Simulation summary

When CuAgCl₂ in P-4m2 is calculated with PBEsol, the lattice constant a is 3.801 Å, the lattice constant c is 5.976 Å, the density is 4.661 g/cm³, the mean distance to the nearest neighbour is 2.358 Å, the shortest distance from Cl to its first shell of neighbours is 2.294 Å and the longest distance from Cl to its first shell of neighbours is 2.552 Å.
When Mn₂FeSi₁₂ in P-1 is calculated with PBE, the lattice constant a is 5.615 Å, the lattice constant b is 6.078 Å and the lattice constant c is 14.39 Å.
We ran PBEsol on Zr₄O₇S in Pmm2 and found that its lattice constant a is 3.487 Å, its lattice constant b is 3.749 Å, its lattice constant c is 12.02 Å, its density is 5.380 g/cm³ and its mean distance to the nearest neighbour is 2.074 Å.
When TaW₃Si₈ in C2/m is calculated with PBE, the lattice constant a is 8.590 Å, the lattice constant b is 3.243 Å, the lattice constant c is 12.59 Å, the density is 9.482 g/cm³, the mean distance to the nearest neighbour is 2.636 Å and the β of the conventional cell is 107.0 °.
We ran PBEsol on rock salt germanium(II) sulfide (under 10 GPa pressure) and found that its lattice constant a is 5.142 Å, its density is 5.114 g/cm³, its mean distance to the nearest neighbour is 2.571 Å, its shortest distance from Ge to its first shell of neighbours is 2.571 Å, its longest distance from Ge to its first shell of neighbours is 2.571 Å and its change in volume is -10.54 %. Experimentally, GeS (amorphous) at ambient pressure has a density of 3.31 g/cm³ (red-brown form, specific gravity).
When BaCoSO in Cmcm ((100) plane strained biaxially by -2%) is calculated with PBE, the lattice constant a is 4.028 Å, the lattice constant b is 12.44 Å, the lattice constant c is 6.012 Å, the density is 5.387 g/cm³, the mean distance to the nearest neighbour is 2.254 Å and the shortest distance from Ba to its first shell of neighbours is 2.894 Å. In experiments on BaCoSO (Cmcm), a = 3.988, b = 12.755, c = 6.107 Å (X-ray powder diffraction, on the paper's own axes).
When NbMoNi₆ in P-6m2 (under 2.5 GPa pressure) is calculated with PBEsol, the lattice constant a is 5.024 Å, the lattice constant c is 4.227 Å, the density is 9.721 g/cm³ and the mean distance to the nearest neighbour is 2.488 Å.
We ran PBEsol on MgZnO₂ in C2/m (uniaxially strained by -1% along [001]) and found that its lattice constant a is 9.980 Å, its lattice constant b is 3.013 Å, its lattice constant c is 5.135 Å, its density is 5.316 g/cm³, its mean distance to the nearest neighbour is 2.101 Å and its shortest distance from Zn to its first shell of neighbours is 2.110 Å.
We ran PBE on VOs₆B₃ in Cm and found that its lattice constant a is 12.91 Å, its lattice constant b is 7.505 Å, its lattice constant c is 4.842 Å and its β of the conventional cell is 90.10 °.
When YScGa₂N₄ in Cm (under 3 GPa pressure) is calculated with PBE, the lattice constant a is 10.47 Å, the lattice constant b is 3.135 Å, the lattice constant c is 5.685 Å, the density is 5.892 g/cm³, the mean distance to the nearest neighbour is 2.112 Å and the shortest distance from N to its first shell of neighbours is 1.989 Å.
We ran PBEsol on SnSi₃C₄ in P3m1 and found that its lattice constant a is 3.199 Å, its lattice constant c is 10.54 Å, its density is 4.465 g/cm³, its mean distance to the nearest neighbour is 1.907 Å, its shortest distance from Sn to its first shell of neighbours is 2.058 Å and its longest distance from Sn to its first shell of neighbours is 2.193 Å.
We ran LDA on Li2Zn2AlSb in R3m (-1% uniaxial strain along [0001]) and found that its lattice constant a is 4.359 Å, its lattice constant c is 19.06 Å, its density is 4.660 g/cm³, its mean distance to the nearest neighbour is 2.614 Å, its shortest distance from Li to its first shell of neighbours is 2.666 Å and its longest distance from Li to its first shell of neighbours is 3.283 Å.
When CdAl₄O₇ in C2/c (uniaxially strained by -1.2% along [100]) is calculated with r2SCAN, the lattice constant a is 12.48 Å, the lattice constant b is 8.892 Å, the lattice constant c is 5.432 Å, the density is 3.789 g/cm³, the mean distance to the nearest neighbour is 1.789 Å and the shortest distance from Al to its first shell of neighbours is 1.730 Å.
When TiNbO4 in I-4m2 is calculated with PBEsol, the lattice constant a is 3.907 Å, the lattice constant c is 9.530 Å, the density is 4.674 g/cm³, the mean distance to the nearest neighbour is 1.989 Å, the shortest distance from Ti to its first shell of neighbours is 1.988 Å and the longest distance from Ti to its first shell of neighbours is 2.008 Å.
We ran r2SCAN+D3(BJ) on gray elemental selenium (remark: doubtful) and found that its lattice constant a is 4.317 Å. Experiment gives it a = 4.36, c = 4.95 Å (298 K, crystalline).
When Hf2TiSnS8 in Cm (+3% biaxial strain in the (100) plane) is calculated with PBE+D3(BJ), the lattice constant a is 13.02 Å, the lattice constant b is 3.668 Å, the lattice constant c is 12.80 Å, the density is 4.906 g/cm³, the mean distance to the nearest neighbour is 2.511 Å and the shortest distance from Ti to its first shell of neighbours is 2.395 Å.